Computed values

[r2SCAN] orthorhombic AlInNb4C2 (space group Amm2, #38): lattice parameter along the a axis = 14.21 Å, cell parameter along the b axis = 3.140 Å, unit-cell edge length c = 5.446 Å, crystallographic density D_x = 7.348 g/cm³, avg. NN distance r_NN = 2.377 Å, mean In–neighbor distance (12 nearest neighbors) = 3.089 Å
[r2SCAN] HfPd2Au (space group P4/mmm): lattice parameter along the a axis = 3.447 Å, unit-cell edge length c = 5.707 Å
[rVV10] triclinic AgSe2O5 (space group P-1, #2), Ag-site Zn, 1 out of 4: lattice parameter along the a axis = 5.359 Å, cell parameter along the b axis = 6.797 Å, unit-cell edge length c = 7.716 Å, ⟨d_NN⟩ (dopant site, 4-fold coordination) = 2.017 Å, atomic volume change ΔΩ/Ω_0 = -2.385 %
[r2SCAN] tetragonal Ag2RhZr (space group I4/mmm, #139): lattice parameter along the a axis = 3.844 Å, unit-cell edge length c = 9.196 Å, crystallographic density D_x = 10.02 g/cm³, avg. NN distance r_NN = 2.718 Å, separation of the closest pair of atoms = 2.718 Å
[r2SCAN] C15 NbCo2 (space group Fd-3m), Pb substituting for Co, 1 in 16: lattice parameter along the a axis = 6.779 Å, ⟨d_NN⟩ (dopant site, 6-fold coordination) = 2.526 Å, atomic volume change ΔΩ/Ω_0 = 4.776 %
[r2SCAN] V7Co6 (space group R-3m): lattice parameter along the a axis = 4.680 Å, unit-cell edge length c = 23.98 Å, crystallographic density D_x = 7.777 g/cm³, avg. NN distance r_NN = 2.350 Å, separation of the closest pair of atoms = 2.265 Å
[HSE06] AgNi2AsO6 (space group R3): lattice parameter along the a axis = 4.909 Å, unit-cell edge length c = 15.03 Å
[r2SCAN] tetragonal Sn2AlLa9 (space group P4/mmm, #123), Sn-site Bi, 1 out of 4: lattice parameter along the a axis = 5.029 Å, unit-cell edge length c = 15.13 Å, ⟨d_NN⟩ (dopant site, 12-fold coordination) = 3.598 Å, atomic volume change ΔΩ/Ω_0 = 0.279 %
[PBEsol] TmAl3 (space group Pm-3m): lattice parameter along the a axis = 4.181 Å, crystallographic density D_x = 5.678 g/cm³, avg. NN distance r_NN = 2.956 Å, separation of the closest pair of atoms = 2.956 Å; vs experiment: a = 4.194 Å, density 5.598 g/cm³ (X-ray density)
[r2SCAN] trigonal Bi2ZrHf3As2 (space group P3m1, #156): lattice parameter along the a axis = 3.946 Å, unit-cell edge length c = 13.40 Å, crystallographic density D_x = 10.98 g/cm³, avg. NN distance r_NN = 2.747 Å, separation of the closest pair of atoms = 2.652 Å
[PBEsol] tetragonal Ni15FeMn4 (space group P4/mmm, #123): lattice parameter along the a axis = 3.504 Å, unit-cell edge length c = 17.50 Å
[r2SCAN] tetragonal CuSrSF (space group P4/nmm, #129), S-site As, 1 out of 8: lattice parameter along the a axis = 3.947 Å, unit-cell edge length c = 8.726 Å, ⟨d_NN⟩ (dopant site, 4-fold coordination) = 2.406 Å, atomic volume change ΔΩ/Ω_0 = 1.356 %
[r2SCAN] tetragonal Nb4O5 (space group P4_2/nmc, #137): lattice parameter along the a axis = 6.662 Å, unit-cell edge length c = 4.809 Å, crystallographic density D_x = 7.027 g/cm³, avg. NN distance r_NN = 2.095 Å, separation of the closest pair of atoms = 2.082 Å; vs experiment: a = 6.651, c = 4.814 Å (diffraction)
[r2SCAN] hexagonal Ru3Cr (space group P6_3/mmc, #194): lattice parameter along the a axis = 5.352 Å, unit-cell edge length c = 4.201 Å, crystallographic density D_x = 11.32 g/cm³, avg. NN distance r_NN = 2.589 Å, mean Cr–neighbor distance (12 nearest neighbors) = 2.633 Å
[r2SCAN] orthorhombic molybdenum diarsenide (MoAs2) (space group Cmc2_1, #36): lattice parameter along the a axis = 3.274 Å, cell parameter along the b axis = 11.76 Å, unit-cell edge length c = 5.321 Å, crystallographic density D_x = 7.966 g/cm³, avg. NN distance r_NN = 2.464 Å, separation of the closest pair of atoms = 2.402 Å
[r2SCAN] Y3Zn2Ga (space group P4/mmm): lattice parameter along the a axis = 3.561 Å, unit-cell edge length c = 10.73 Å
[r2SCAN] tetragonal CuPd4Sr2Si3 (space group P-4m2, #115), Si-site Sb (4-fold site), 1 out of 12: lattice parameter along the a axis = 4.339 Å, unit-cell edge length c = 9.959 Å, ⟨d_NN⟩ (dopant site, 4-fold coordination) = 2.694 Å, atomic volume change ΔΩ/Ω_0 = 1.452 %
[r2SCAN] orthorhombic HgAgSBr (space group Pmma, #51), Hg-site Au (site 1 of 2), Au doping level: 25%: lattice parameter along the a axis = 10.83 Å, cell parameter along the b axis = 4.444 Å, unit-cell edge length c = 8.730 Å, ⟨d_NN⟩ (dopant site, 2-fold coordination) = 2.310 Å, atomic volume change ΔΩ/Ω_0 = -3.416 %
[PBEsol] rhombohedral Ni3Pt2 (space group R-3m, #166), Pt-site Pd, 1 out of 14: lattice parameter along the a axis = 2.648 Å, unit-cell edge length c = 31.04 Å, ⟨d_NN⟩ (dopant site, 12-fold coordination) = 2.631 Å, atomic volume change ΔΩ/Ω_0 = -0.154 %
[r2SCAN] orthorhombic Al7Cu3Ni4 (space group Amm2, #38), Ni-site Zn (site 3 of 4), Zn doping level: 12.5%: lattice parameter along the a axis = 2.958 Å, cell parameter along the b axis = 4.093 Å, unit-cell edge length c = 28.66 Å, ⟨d_NN⟩ (dopant site, 8-fold coordination) = 2.570 Å, atomic volume change ΔΩ/Ω_0 = 1.688 %
[r2SCAN] monoclinic Ga8Ni4Ca (space group C2/m, #12), Ni-site Pt, 1 out of 8: lattice parameter along the a axis = 9.959 Å, cell parameter along the b axis = 8.554 Å, unit-cell edge length c = 5.158 Å, ⟨d_NN⟩ (dopant site, 10-fold coordination) = 2.639 Å, atomic volume change ΔΩ/Ω_0 = 2.021 %
[r2SCAN] rhombohedral Zn7S4Te3 (space group R3m, #160), Zn-site In (site 7 of 7), 1 out of 21: lattice parameter along the a axis = 4.033 Å, unit-cell edge length c = 70.02 Å, ⟨d_NN⟩ (dopant site, 4-fold coordination) = 2.835 Å, atomic volume change ΔΩ/Ω_0 = 0.934 %
[r2SCAN] tetragonal SnSi3 (space group P-4m2, #115), Sn-site Ga (site 2 of 2), 1 out of 6: lattice parameter along the a axis = 3.992 Å, unit-cell edge length c = 17.31 Å, ⟨d_NN⟩ (dopant site, 4-fold coordination) = 2.425 Å, atomic volume change ΔΩ/Ω_0 = -1.963 %
[r2SCAN] gamma-magnesium orthogermanate, Ge-site Cu, 1 out of 8: lattice parameter along the a axis = 8.259 Å, ⟨d_NN⟩ (dopant site, 4-fold coordination) = 1.843 Å, atomic volume change ΔΩ/Ω_0 = 0.386 %